K2PdCl4 in P4/mmm; DFT-HSE06; theoretical lowest direct bandgap 3.17 eV [experiment: optical gap = 1.83 eV (single crystal, 8 K, optical absorption)]
Cs2NiAuO4 in C2/m; r2SCAN+U; theoretical lowest direct bandgap 1.60 eV
RbAgBr4 in P21/c; DFT-HSE06; theoretical lowest direct bandgap 1.61 eV
La2MoO6 in C2/c; DFT-r2SCAN; theoretical lowest direct bandgap 2.78 eV [experiment: La2MoO6 (I-42m): band gap = 3.65 eV (powder, absorption edge from reflection spectrum)]
Mg2CoH5 in C2/m; DFT-r2SCAN; theoretical lowest direct bandgap 1.19 eV
rock-salt CaTe; HSEsol; theoretical lowest direct bandgap 3.43 eV; theoretical Eg (with SOC) 1.87 eV; D_calc 4.41 g/cm^3; energy relative to competing phases -952 meV atom⁻¹ [experiment: optical gap = 4.1 eV, density = 4.33 g/cm³ (B1)]
LiCo3Ge2O8 in C2/c; r2SCAN+U; theoretical lowest direct bandgap 0.71 eV
LiVF3 in P6322; r2SCAN+U; theoretical lowest direct bandgap 3.70 eV
Na3AlP2 in Ibam; DFT-HSE06; theoretical lowest direct bandgap 2.37 eV
BaSi3P2S4 in C2; DFT-HSE06; theoretical lowest direct bandgap 3.17 eV
ZnCo2S4 in Pnma; DFT-HSE06; theoretical lowest direct bandgap 0.66 eV
AlOCl in F-43m; DFT-PBE; theoretical lowest direct bandgap 4.21 eV